First-principles data

Q: What does HSE06 give for Cd4 S3 Te3 Zn2 (Cm) (+1% biaxial strain in (001), no Poisson relaxation)?
A: The calculated bandgap is 1.00 eV.

Q: What does PBEsol0 give for C3H6CrN2O6 (P21/m)?
A: The calculated bandgap is 3.61 eV.

Task: estimate the SCAN+rVV10 result for Al1 C2 Ti1 W2 (P63/mmc) (+3% biaxial strain in (0001), no Poisson relaxation).
Answer: calculated bandgap 0.00 eV

Q: What does r2SCAN give for W2Ru5Ni (Amm2)?
A: The calculated bandgap is 0.00 eV.

Q: What does HSE06+D3 give for C3H9ClSi (P21/m) (sheared by +5.4% between the [001] and [010] axes)?
A: The calculated bandgap is 7.23 eV.

Q: What does HSE12s give for Ag2 Cr1 O2 (P-3m1) (ferromagnetic alignment)?
A: The calculated bandgap is 0.00 eV.

Q: What does r2SCAN give for Pd3 Ti2 V4 (Fmm2) (sheared by +1.5% between the [010] and [001] axes)?
A: The calculated bandgap is 0.00 eV.

Q: What does HSE06+D3 give for C6H11Cl3O2 (P21/c) (at a pressure of 4 GPa)?
A: The calculated bandgap is 7.10 eV.

Task: estimate the SOGGA result for alpha-PbO2-type SnO2 (Pbcn).
Answer: calculated bandgap 1.27 eV
Experiment gives SnO2 (Pbcn) a band gap of 3.74 eV (film, optical transmission).

Task: estimate the revTPSS result for Be3 Cd2 Te5 (I-4m2).
Answer: calculated bandgap 1.85 eV

Task: estimate the PBEsol result for C1 Ga2 S1 (P-4m2).
Answer: calculated bandgap 0.30 eV

Q: What does MS-PBEl give for Fe3 Pd1 (Pmmn)?
A: The calculated bandgap is 0.00 eV.

Task: estimate the HSE06 result for Bi2O2S (Pnnm) (+0.5% biaxial strain in the (100) plane).
Answer: calculated bandgap 1.65 eV

Task: estimate the RS-DDH result for C22H25Br2NO2S2Si (P-1).
Answer: calculated bandgap 3.40 eV

Task: estimate the LDA result for ordered Hg0.2Cd0.8S (I-4).
Answer: calculated bandgap 0.49 eV

Task: estimate the r2SCANh result for Ga2 S3 (Cm).
Answer: calculated bandgap 2.60 eV
Measurements on Ga2 S3 (α) find an optical gap of 3.42 eV (77 K).

Task: estimate the HSE06 result for Fe2 Ni4 Pt1 (Imm2).
Answer: calculated bandgap 0.00 eV

Task: estimate the PBEsol result for MoIr3 (I4/mmm).
Answer: calculated bandgap 0.00 eV

Task: estimate the PBEsol result for As1 Nb2 O10 Ta1 (Cm) (at a pressure of 8 GPa).
Answer: calculated bandgap 2.50 eV

Q: What does MS-B86bl give for Ge2 Si7 Sn3 (Cm) (+2.4% axial strain in the [001] direction)?
A: The calculated bandgap is 0.00 eV.

Task: estimate the PBEsol result for Mo3Re5 (P4/mmm) (on the lattice of Mo3Cr5).
Answer: calculated bandgap 0.00 eV

Q: What does LDA give for AsN9 (R-3) (on the lattice of SbN9)?
A: The calculated bandgap is 3.28 eV.

Task: estimate the HSEsol result for C4 N1 V4 W1 (R-3m).
Answer: calculated bandgap 0.00 eV

Q: What does optB86b-vdW give for C1 Hf1 Ta2 (P63/mmc) (at a pressure of 15 GPa)?
A: The calculated bandgap is 0.00 eV.

Q: What does HSE06 give for Sr2Zn2As3 (C2/m) (-3.6% biaxial strain in the (001) plane)?
A: The calculated bandgap is 0.50 eV.

Q: What does HSE06 give for N4 Sn3 (Pnma)?
A: The calculated bandgap is 1.46 eV.
Experimentally, N4 Sn3 (Fd-3m) has a band gap of 1.6 eV (powder, soft X-ray absorption and emission spectroscopy).

Task: estimate the PBEsol result for Ba1 Bi1 O6 Pt1 (P-31c).
Answer: calculated bandgap 0.00 eV

Q: What does HSE06 give for Ga3 Ir1 Ti2 (R-3m)?
A: The calculated bandgap is 0.00 eV.

Q: What does M08-SO give for Na4 O5 U1 (I4/m)?
A: The calculated bandgap is 8.08 eV.

Q: What does PBEsol give for Al3 Fe3 Si1 (R-3m)?
A: The calculated bandgap is 0.00 eV.

Task: estimate the HISS+SOC result for HfPo (P63/mmc).
Answer: calculated bandgap 0.00 eV

Q: What does vdW-DF2 give for CSe2 (Pa-3)?
A: The calculated bandgap is 2.34 eV.